Computed values

Task: estimate the DFT-PBE result for substitutional Pb on the In site in a sheet of GaInSe3 (25% Pb doping).
Answer: height between the outermost atoms 6.670 Å, mean distance from the doped site to its 6 nearest neighbours 2.917 Å and change in area per atom 1.252 %

Q: What does DFT-PBEsol give for L10 FePt?
A: The net moment is 1.60 μB/atom.
Measurements on it find a net moment of 1.7 μB/atom.

Q: What does DFT-r2SCAN give for CdAsP (I212121)?
A: The bulk modulus is 48 GPa.

Q: What does DFT-r2SCAN give for a neutral vacant Nb site in WC-type NbN (P-6m2) (simulation box of 54 atoms)?
A: The density of states within about 0.4 eV of the Fermi level is 0.155 states/eV per atom.

Q: What does DFT-PBE give for AlInNSb (P3m1)?
A: The density of states within about 0.2 eV of the Fermi level is 0.231 states/eV per atom.

Q: What does HSE06@PBE give for a neutral vacant O site (3-fold site) in monoclinic ZrO2 (P21/c) (simulation box of 24 atoms)?
A: The theoretical widest gap near the Fermi level is 3.815 eV and the theoretical gap between filled and empty levels is 1.512 eV.
As measured, undoped ZrO2 (P21/c) has a band gap of 5.5 eV.

Task: estimate the DFT-PBE result for the In4CuAg (100) surface (I422) (d_slab = 13.7 Å).
Answer: density of states within about 0.2 eV of the Fermi level 0.450 states/eV per atom

Q: What does DFT-PBEsol give for the SnSSe (110) surface (Imma) (d_slab = 5.3 Å)?
A: The ionization energy is 5.68 eV.

Task: estimate the MACE-MPA-0 (machine-learned potential) result for CaSi4 (Fmmm) (remark: doubtful).
Answer: energy of formation -0.08 eV/atom

Q: What does DFT-r2SCAN give for AlBiGaScO6 (R3)?
A: The energy of formation is -2.54 eV/atom.

Task: estimate the DFT-r2SCAN result for a neutral Cu interstitial in zinc-blende InP (F-43m) (32-atom cell, P-rich).
Answer: defect formation energy 2.03 eV

Task: estimate the DFT-r2SCAN result for a (0001)-oriented slab of PbTi3 (thickness t ≈ 10 Å) (remark: doubtful: the cells may be in different spin or electronic states, so their differences needn't come from the stated change).
Answer: work function 4.25 eV

Task: estimate the DFT (LDA) result for a 2D slab of CdI2-type HfS2 (thickness of 2 layers).
Answer: ionization energy 6.38 eV

Task: estimate the DFT-PBEsol result for a neutral Cu interstitial in ZrS2 (P21/c) (24-atom cell, S-rich).
Answer: defect formation energy 0.22 eV

Task: estimate the DFT (LDA) result for a 2D slab of delta-GaSe (thickness of 2 layers).
Answer: theoretical smallest direct gap 1.379 eV
When GaSe (P63mc) is measured, the band gap is 2.3 eV (film, 3 layers, 77 K, scanning tunnelling spectroscopy).

Q: What does LAK give for a neutral vacant Se site (site 3 of 3) in Mg6S2Se3Te (P3m1) (48-site supercell, all Δμ = 0 relative to the elemental phases) (remark: doubtful: it includes the strain energy of another functional's geometry)?
A: The defect formation energy is 4.56 eV.

Task: estimate the DFT-PBE result for substitutional C on the N site (next to 3 Al and 1 In) in Al3InSc2N6 (P31m) (substituted fraction x = 1/18) (remark: doubtful: it includes the strain energy of another functional's geometry).
Answer: substitution energy 3.86 eV

Task: estimate the SCAN result for Sb substituting for Si in NbTi3Si2Ge2 (Pmmm) (25% Sb).
Answer: density of states within about 0.4 eV of the Fermi level 0.499 states/eV per atom

Q: What does DFT-PBEsol give for the low-cristobalite GaPO4 (110) surface (d_slab = 5.0 Å)?
A: The mean distance to the nearest neighbour is 1.596 Å, the distance between the film's outermost nuclei is 2.458 Å and the shortest distance between two atoms is 1.543 Å.

Q: What does LDA+U give for a 2D slab of Mn2CrO6 (Cmce) (thickness of 2 layers)?
A: The net moment is 0.89 μB/atom.

Q: What does DFT-r2SCAN give for the Si3GeSn2 (11-20) surface (P3m1) (8.2 Å film with H-terminated surfaces)?
A: The ionization energy is 4.64 eV.

Q: What does DFT-PBE give for In2AlGaZn2O8 (C2/m) (remark: doubtful)?
A: The hole mass (harmonic mean over directions) is 1.522 m_e.

Q: What does MACE-MPA-0 (machine-learned potential) give for fergusonite TaLuO4 (C2/c)?
A: The volume is 12.0 Å³/atom.
Experiment gives TaLuO4 (P2/c) a volume of 11.92 Å³/atom (diffraction).

Task: estimate the DFT (LDA) result for the α-Ga2O3 (0001) surface (d_slab = 9.1 Å).
Answer: ionization energy 7.20 eV

Q: What does LAK give for ordered Hf0.8Zr0.2Se2 (C2/m) (remark: doubtful)?
A: The mean electron mass is 0.54 m_e.

Q: What does DFT-PBE give for the (11-20) surface of SnGeSeTe (R3m) (10.6 Å film)?
A: The surface energy is 0.27 J/m2.

Task: estimate the MACE-MPA-0 (machine-learned potential) result for the zinc-blende InN (110) surface (d_slab = 10.6 Å).
Answer: surface energy 1.28 J/m2

Q: What does DFT-PBE give for the Al2GaAs2P (010) surface (Cm) (d_slab = 6.0 Å)?
A: The surface energy is 0.77 J/m2.

Task: estimate the SevenNet-0 (machine-learned potential) result for the CoPdO2 delafossite (11-20) surface (d_slab = 8.4 Å).
Answer: surface energy 0.64 J/m2

Q: What does DFT-PBEsol give for the (001) surface of TiB (Pnma) (11.3 Å film)?
A: The surface energy is 3.41 J/m2.

Task: estimate the DFT-PBEsol result for zinc-blende CdSe (F-43m).
Answer: volume 28.2 Å³/atom
As measured, CdSe (P63mc) has a volume of 28.05 Å³/atom (diffraction).

Q: What does PET-MAD-S 1.6 (machine-learned potential) give for Pb3SnGe4 (Amm2)?
A: The energy of formation is 0.18 eV/atom.